1. Pd4S5 in C2/m: r2SCAN+rVV10 atomic volume 19 A^3/atom
2. MnRh₃Sb₄ in Pm: r2SCAN+rVV10 atomic volume 20 A^3/atom
3. V₂SiO₄ in Fd3̄m: r²SCAN atomic volume 10 A^3/atom
4. Nb₂MoO₆ in Pna2₁: r²SCAN atomic volume 12 A^3/atom
5. Rh3Si in I-4: r²SCAN atomic volume 13 A^3/atom
6. KAuO2 in Cmce: r²SCAN atomic volume 16 A^3/atom; vs experimental value: KAuO2 (Pmmm): volume 15.75 Å³/atom (diffraction)
7. Ni3In2Bi5 in P4/mmm: r2SCAN+rVV10 atomic volume 22 A^3/atom
8. Mn₃Sn in Pm3̄m: r²SCAN atomic volume 17 A^3/atom; vs experimental value: Mn3Sn (P63/mmc): volume 15.77 Å³/atom (diffraction)
9. Ba₃FeTiN₄ in Pnna: r²SCAN atomic volume 18 A^3/atom
10. CaSc₅V₃ in P2₁/c: r²SCAN atomic volume 22 A^3/atom
11. FeNi₂Bi in Pmma: r2SCAN+rVV10 atomic volume 17 A^3/atom
12. CaMnGeO4 in Pnma: r2SCAN+U+rVV10 atomic volume 13 A^3/atom